DFT results

When monoclinic In2GaP3 (indium gallium phosphide) (Cm, No. 8) is calculated with LAK, the electron effective mass is 0.14 m₀.

We ran DFT-PBE on a sheet of SnSSe (remark: doubtful) and found that its CBM depth below vacuum is 5.19 eV.

When monoclinic Ba2As2O5 (P2_1/c, No. 14) is calculated with SevenNet-l3i5 (machine-learned potential), the Voigt–Reuss–Hill shear modulus is 19.36 GPa, the polycrystalline Young's modulus (Hill) is 49.37 GPa, the isotropic Poisson ratio (VRH) is 0.275, the polycrystalline longitudinal sound velocity is 3.541 km/s, the transverse wave speed c_T in a polycrystalline solid is 1.972 km/s and the Debye characteristic temperature from elastic data is 246.3 K.

When B2 InY (Pm-3m) (on the lattice of MgY) is calculated with optB88-vdW, the electronic DOS in a window of about ±0.2 eV centered on the Fermi energy is 0.583 states/eV per atom and the Fermi velocity averaged over the Fermi surface is 4.375 10⁵ m/s.

When Ag9InGaBi (P3m1) is calculated with PET-OMAD-S (machine-learned potential), the lowest optical phonon frequency at Γ (imaginary shown as negative) is 44.88 cm⁻¹.

We ran PBE+D3(BJ) on monoclinic GeSiO4 (C2, No. 5) (+0.75% biaxial strain in the (001) plane) (remark: doubtful) and found that its hole effective mass (harmonic mean over directions) is 3.323 m₀.

When MgCdTe2 (P4/mmm) (-1.5% uniaxial strain along [001], other dimensions held) is calculated with DFT (r2SCAN), the lowest optical phonon frequency at Γ (imaginary shown as negative) is 30.34 cm⁻¹.

We ran PET-OMAD-S (machine-learned potential) on Ru2PtNi (P3m1) and found that its volume is 13.1 Å³/atom.

When tetragonal Zr2NbCN2 (I4mm, No. 107) is calculated with PET-OMat-S (machine-learned potential), the volume is 12.0 Å³/atom.

When γ′-GaNi3 is calculated with DFT-PBEsol, the calculated density is 9.223 g/cm^3, the mean distance to the closest neighbouring atom is 2.501 Å, the length of lattice vector a is 3.537 Å and the ⟨d⟩ from the Ga site to its 12 NNs is 2.501 Å. Measurements on it find a = 3.585 Å (AuCu3 type).

We ran PBE+D3(BJ) on trigonal Cd2STe (P3m1, No. 156) (P3m1 order with 25% unlike pairs) (remark: doubtful: the gap is so narrow that the bands may be crossed or inverted) and found that its calculated band gap E_g is 0.13 eV.

We ran PBE+U on orthorhombic Gd3WB6Si (Cmcm, No. 63) and found that its E_f is -0.47 eV atom⁻¹.

When tetragonal Zn2CdHgTe4 (zinc cadmium mercury telluride) (P-42m, No. 111) is calculated with Stillinger-Weber (force field), the Voigt–Reuss–Hill shear modulus is 18.30 GPa, the polycrystalline Young's modulus (Hill) is 48.64 GPa, the C11 is 67.95 GPa, the C12 is 40.70 GPa, the C13 is 36.32 GPa and the C33 is 64.99 GPa.

When paraelectric LN is calculated with DFT-PBEsol, the length of lattice vector a is 5.177 Å, the lattice parameter c is 13.64 Å, the calculated density is 4.654 g/cm^3 and the mean distance to the closest neighbouring atom is 1.966 Å. In experiments on it, a = 5.138, c = 13.499 Å (diffraction). In experiments on LiNbO3 (trigonal, R3c), the density is 4.64 g/cm³ (X-ray density).

We ran HSE06@PBE on rhombohedral MoSTe (R3m, No. 160) and found that its calculated minimum direct energy gap is 1.988 eV.

We ran rev-vdW-DF2 on monoclinic SiWO5 (Pm, No. 6) (+0.5% biaxial strain in the (001) plane) (remark: doubtful) and found that its electron effective mass is 2.28 m₀.

When monoclinic CdMnSe2 (cadmium manganese selenide) (Cm, No. 8) (+1.6% biaxial strain in the (010) plane) is calculated with LAK, the highest spin moment of any atom is 4.367 μB.

We ran PET-OMAD-S (machine-learned potential) on HfN (P63/mmc) (+2.4% uniaxial strain along [0001], other dimensions held) and found that its strain energy is 8.506 meV atom⁻¹ and its σ_uniaxial (tensile > 0) is 9.662 GPa.

When c-boron nitride (at 1.5 GPa) is calculated with r²SCAN+D3(BJ) (remark: without LO-TO splitting), the top zone-centre optical mode is 1057 cm⁻¹. As measured, BN (zinc blende (cubic), F-43m) at ambient pressure has a highest zone-centre phonon of 1056 cm⁻¹ (Raman scattering).

We ran DFT-PBE on orthorhombic SnSi3C2Ge2 (Cmm2, No. 35) and found that its volume is 16.6 Å³/atom.

We ran PBE+D3(BJ) on trigonal Ti5S7Se3 (P3m1, No. 156) (on the lattice of Hf5S7Se3) (remark: doubtful) and found that its electronic DOS in a window of about ±0.4 eV centered on the Fermi energy is 0.268 states/eV per atom.

When Cd7Sb (P4/mmm) is calculated with DFT (r2SCAN) (remark: doubtful), the electronic DOS in a window of about ±0.2 eV centered on the Fermi energy is 0.406 states/eV per atom.

When Y2MnCoPb2 (P-4m2) is calculated with WC, the density of states at the Fermi level is 0.722 states/eV per atom, the spin polarization around the Fermi energy is 28.26 % and the highest spin moment of any atom is 3.393 μB.

When monoclinic intermetallic HfNb (P2_1/m, No. 11) is calculated with DFT-PBE, the volume is 20.1 Å³/atom.